Ga9As8N in P1 was studied in r2SCAN meta-GGA, where its V/N equals 21.1 Å³ per atom.
Mg2IrGe2 in C2/m was studied in r2SCAN meta-GGA, where its V/N equals 17.9 Å³ per atom.
Within r2SCAN+rVV10, InGaBr3 in P21/c is found to have a V/N of 32.3 Å³ per atom.
ZnNiMnO4 in Imma was studied in r2SCAN+U, where its V/N equals 10.2 Å³ per atom.
Within r2SCAN meta-GGA, Mg2Ir5BeB2 in P4/mbm is found to have a V/N of 12.2 Å³ per atom.
Within r2SCAN+U+rVV10, MgV5O10 in P1 is found to have a V/N of 10.8 Å³ per atom.
SrCa7Ce8Re8H48 in F-43m was studied in r2SCAN meta-GGA, where its V/N equals 11.2 Å³ per atom.
Sr3Ga2O6 in R3c was studied in r2SCAN meta-GGA, where its V/N equals 16.1 Å³ per atom.
HoPdGa2 in Cmcm was studied in r2SCAN meta-GGA, where its V/N equals 18.0 Å³ per atom.
cubic ZrOS was studied in HSE06 hybrid DFT, where its V/N equals 15.4 Å³ per atom. Experiment gives ZrOS (P213) a volume of 15.40 Å³/atom (diffraction).
Within r2SCAN meta-GGA, Y4HfN5 in Immm is found to have a V/N of 13.9 Å³ per atom.
Within r2SCAN+rVV10, PdRh2Se4 in Fd-3m is found to have a V/N of 19.8 Å³ per atom.
Within r2SCAN+rVV10, La3TiO in Pm-3m is found to have a V/N of 25.8 Å³ per atom.
Within r2SCAN+rVV10, Ta2Pt3Se8 in Pbam is found to have a V/N of 22.4 Å³ per atom.
Within r2SCANh, Al16SnSi7Se8 in I-4 is found to have a V/N of 23.7 Å³ per atom.
Within r2SCAN+U, Sr16Ni15CoO48 in Cm is found to have a V/N of 12.1 Å³ per atom.
La7Ru3 in Pnma was studied in r2SCAN+rVV10, where its V/N equals 29.0 Å³ per atom.
Within r2SCAN meta-GGA, MgHf5N6 in C2/m is found to have a V/N of 11.4 Å³ per atom.
Within r2SCAN meta-GGA, hexagonal antiperovskite Ba3SbN is found to have a V/N of 33.4 Å³ per atom.
Hf2Ni4Cu3 in C2/m was studied in r2SCAN meta-GGA, where its V/N equals 12.9 Å³ per atom.
Within r2SCAN meta-GGA, SrAg2 in Imma is found to have a V/N of 25.5 Å³ per atom. In experiments on it, the volume is 25.57 Å³/atom (diffraction).
La5Cu6 in Cmmm was studied in r2SCAN meta-GGA, where its V/N equals 23.9 Å³ per atom.
Within r2SCAN meta-GGA, Fe11Rh5 in P4/mmm is found to have a V/N of 12.8 Å³ per atom.
Within r2SCAN+rVV10, alpha-B in R-3m is found to have a V/N of 7.2 Å³ per atom. When it is measured, the volume is 7.32 Å³/atom (diffraction).